{"formula": "LaYMo2N6", "sg": "Amm2, orthorhombic", "case": "-2.25% biaxial strain parallel to (010)", "xc": "GGA-PBEsol", "remark": "without LO-TO splitting", "ω_max(Γ) [cm^-1]": 933}
{"formula": "HfPtPdAu", "sg": "I-4m2, tetragonal", "case": "same cell size and shape as HfPtPdCu", "xc": "PET-OMAD-S (machine-learned potential)", "remark": "without LO-TO splitting", "ω_max(Γ) [cm^-1]": 197}
{"formula": "FrRbTiCl6", "sg": "F-43m, cubic", "case": "same cell size and shape as FrCsTiCl6", "xc": "GGA-PBEsol", "remark": "without LO-TO splitting", "ω_max(Γ) [cm^-1]": 325}
{"formula": "Ni2SnO4", "sg": "Fd-3m, cubic", "xc": "r²SCAN", "remark": "not the ground state; without LO-TO splitting", "ω_max(Γ) [cm^-1]": 678}
{"formula": "Cs5AuO2Te", "sg": "P4/mmm, tetragonal", "xc": "DFT-LDA", "remark": "without LO-TO splitting", "ω_max(Γ) [cm^-1]": 600}
{"formula": "HfMnCoGe", "sg": "F-43m, cubic", "xc": "GAM", "remark": "without LO-TO splitting", "ω_max(Γ) [cm^-1]": 281}
{"formula": "α′-Ga2S3", "sg": "Cc, monoclinic", "experiment": "highest zone-centre phonon 411 cm⁻¹ (powder, infrared spectroscopy)", "xc": "r2SCAN+D3(BJ)-ATM", "remark": "without LO-TO splitting", "ω_max(Γ) [cm^-1]": 408}
{"formula": "Pd3Sn", "sg": "Pmmn, orthorhombic", "case": "same cell size and shape as Ag3Sn", "xc": "GGA-PBEsol", "remark": "without LO-TO splitting", "ω_max(Γ) [cm^-1]": 139}
{"formula": "YHfNbO6", "sg": "P-31c, trigonal", "xc": "SevenNet-0 (machine-learned potential)", "remark": "without LO-TO splitting", "ω_max(Γ) [cm^-1]": 676}
{"formula": "InCl2Br", "sg": "C2/m", "case": "+3% shear strain between [010] and [001]", "xc": "r2SCAN+D3(BJ)", "remark": "without LO-TO splitting", "ω_max(Γ) [cm^-1]": 282}
{"formula": "Mg2HgZnTe4", "sg": "Pmm2", "case": "+1.6% biaxial strain in the (100) plane", "xc": "GGA-PBEsol", "remark": "without LO-TO splitting", "ω_max(Γ) [cm^-1]": 256}
{"formula": "BeCd2ZnTe4", "sg": "R3m, rhombohedral", "xc": "HSE", "remark": "without LO-TO splitting", "ω_max(Γ) [cm^-1]": 470}
{"formula": "InSb3Se2Te4", "sg": "R3m, rhombohedral", "case": "same cell size and shape as BiSb3Se2Te4", "xc": "r2SCAN+D3(BJ)", "remark": "without LO-TO splitting", "ω_max(Γ) [cm^-1]": 183}
{"formula": "Li2GaRhO4", "sg": "P2/m, monoclinic", "xc": "GGA-PBEsol", "remark": "without LO-TO splitting", "ω_max(Γ) [cm^-1]": 554}
{"formula": "LaRu2Ga2C", "sg": "P4/mmm, tetragonal", "xc": "PET-OMAD-S (machine-learned potential)", "remark": "without LO-TO splitting", "ω_max(Γ) [cm^-1]": 470}
{"formula": "BaSr2Tl4O9", "sg": "R32, rhombohedral", "xc": "GGA-PBEsol", "remark": "without LO-TO splitting", "ω_max(Γ) [cm^-1]": 547}